Calculated properties

BEEF-vdW predicts that the Hf-Pt-Pb compound HfPt2Pb [P4/mmm] has a volume of 19.8 Å³/atom. HSE06 predicts that As1 I6 Li2 Tl1 [R-3] has a volume of 38.4 Å³/atom. PET-MAD-S 1.6 (machine-learned potential) predicts that BaPd2Al5 [Immm] has a volume of 19.8 Å³/atom. PBEsol predicts that the Pt-Cd-Ag compound PtCd2Ag2 [Cm] has a volume of 17.2 Å³/atom. PET-OMat-S (machine-learned potential) predicts that ordered Ta0.75Nb0.25Pt3 [Fmm2] has a volume of 15.9 Å³/atom. PET-MAD-S 1.6 (machine-learned potential) predicts that lanthanum rhodium germanide (LaRhGe2) [Cmcm] has a volume of 20.7 Å³/atom. r2SCAN predicts that Ag2 Ca1 Ge1 S2 Se2 [C2] has a volume of 23.6 Å³/atom. PBEsol predicts that titanium antimonide (Ti3Sb) [I4/mcm] has a volume of 17.6 Å³/atom. In experiments on Ti3Sb (Pm-3n), the volume is 17.76 Å³/atom (diffraction). MACE-MPA-0 (machine-learned potential) predicts that the Hf-Nb-Sn compound HfNb2Sn [P21/m] has a volume of 20.3 Å³/atom. PET-MAD-S 1.6 (machine-learned potential) predicts that Ca1 P1 S1 Y1 [R3m] has a volume of 23.5 Å³/atom. r2SCAN predicts that the La-Y-Sn compound LaYSn2 [Pm] has a volume of 30.0 Å³/atom. GFN1-xTB (tight binding) gives ordered In0.25Ga0.75As [Pm-3m] a volume of 19.0 Å³/atom. PBEsol predicts that Se2 Te1 Zn3 [I-4m2] has a volume of 24.1 Å³/atom. HSE06 gives Rb2CdSnCl6 [R-3] a volume of 30.9 Å³/atom. PBEsol predicts that Sc4O [Cmce] has a volume of 18.6 Å³/atom. MACE-MPA-0+D3(BJ) (machine-learned potential) predicts that Nb2Sn3S6Se4 [Cm] has a volume of 22.8 Å³/atom. PBEsol gives BaCuAgO2 [C2/c] a volume of 17.1 Å³/atom. PET-OMAD-S (machine-learned potential) predicts that the Nb-Ga compound Nb2Ga [I4/mmm] has a volume of 16.8 Å³/atom. SOGGA predicts that La5 S1 Se3 Tl1 [Cm] has a volume of 27.6 Å³/atom. r2SCAN gives molybdenum palladium selenide (Mo3PdSe8) [R-3] a volume of 20.2 Å³/atom. BEEF-vdW predicts that LuScCF2 [C2/m] has a volume of 14.2 Å³/atom. SOGGA11 predicts that tungsten sulfide (W2S3) [P21/m] has a volume of 16.2 Å³/atom. r2SCAN gives barium palladium aluminum antimonide (Ba2Pd6AlSb) [R-3m] a volume of 23.4 Å³/atom. PBEsol predicts that hafnium zirconium titanium arsenide (HfZr3Ti4As4) [Amm2] has a volume of 17.1 Å³/atom. EAM (force field) predicts that the Pt-Ag compound Pt5Ag [Pm] has a volume of 15.2 Å³/atom. PBEsol predicts that gold copper germanide (Au4Cu4Ge) [I4/mmm] has a volume of 14.6 Å³/atom. PBEsol gives thallium manganese bromide (Tl2MnBr6) [Fm-3m] a volume of 28.0 Å³/atom. r2SCAN gives the Ba-Ni-Zn compound BaNi2Zn3 [Cmcm] a volume of 17.7 Å³/atom. r2SCAN gives Sc3Co2Si4 [C2/m] a volume of 15.3 Å³/atom. PET-MAD-S 1.6 (machine-learned potential) predicts that delta-WN [P-6m2] has a volume of 10.1 Å³/atom. In the lab, WN (P-6m2) shows a volume of 10.23 Å³/atom (diffraction). SevenNet-l3i5 (machine-learned potential) predicts that Ge1 In2 O1 [Fdd2] has a volume of 23.6 Å³/atom. PBEsol predicts that the Mg-Pt-Zn-In compound Mg4Pt4Zn3In [P-43m] has a volume of 19.0 Å³/atom.